DFT results

rhombohedral perovskite mercury titanate (space group R-3c) | DFT (r2SCAN) | compression modulus: 205 GPa
LaCuGe2 (space group Cmcm) | DFT (r2SCAN) | compression modulus: 88 GPa
NaCaTi2SiO6(PO4) (space group C2) | DFT (r2SCAN) | compression modulus: 118 GPa
Zn2Mo3O8 (space group P63mc) | r2SCAN+U | compression modulus: 191 GPa
rocksalt lead polonide | r2SCAN+rVV10 | compression modulus: 42 GPa
alpha-manganese tetrafluoride | r2SCAN+U | compression modulus: 29 GPa
Na3Y(BO3)2 (space group Pnma) | DFT (r2SCAN) | compression modulus: 71 GPa
potassium azide (KN3) (space group Pa-3) | r2SCAN+rVV10 | compression modulus: 20 GPa [experimental value: KN3 (I4/mcm): bulk modulus = 18.6 GPa (powder, X-ray equation of state)]